Simulation summary

GGA-PBE gives orthorhombic In₂GaAs₂Sb in Imm2 ((001) plane strained biaxially by -0.75%) a cell length a of 4.338 Å, a lattice constant b of 4.361 Å, a cell length c of 18.75 Å, a density ρ of 5.347 g/cm^3, a mean NN distance of 2.636 Å and a minimum first-shell distance around As of 2.561 Å. GGA-PBEsol gives PbSb2O6-type CaSb₂O₆ (under uniaxial strain of +2.25% in the [11̄00] direction) a cell length a of 5.347 Å, a cell length c of 4.992 Å, a density ρ of 5.182 g/cm^3, a mean NN distance of 2.046 Å, a minimum first-shell distance around Ca of 2.388 Å and a longest Ca bond length in the first coordination shell of 2.409 Å. When unstrained CaSb2O6 (P-31m) is measured, a = 5.24, c = 5.022 Å (294 K, diffraction). GGA-PBEsol gives rhombohedral PbNb₂O₆ in R3 ((0001) plane strained biaxially by +1%) a cell length a of 10.57 Å, a cell length c of 11.48 Å, a density ρ of 6.575 g/cm^3, a mean NN distance of 1.974 Å, a minimum first-shell distance around Pb of 2.300 Å and a longest Pb bond length in the first coordination shell of 2.977 Å. As measured, unstrained PbNb2O6 (phase not stated) has a density of 6.6 g/cm³ (298 K). GGA-PBEsol gives orthorhombic Co₂NiPt₂CuAl₆ in Pmm2 (under uniaxial strain of +1.6% in the [001] direction) a cell length a of 3.070 Å, a lattice constant b of 4.062 Å, a cell length c of 12.33 Å, a density ρ of 8.558 g/cm^3, a mean NN distance of 2.510 Å and a minimum first-shell distance around Co of 2.456 Å.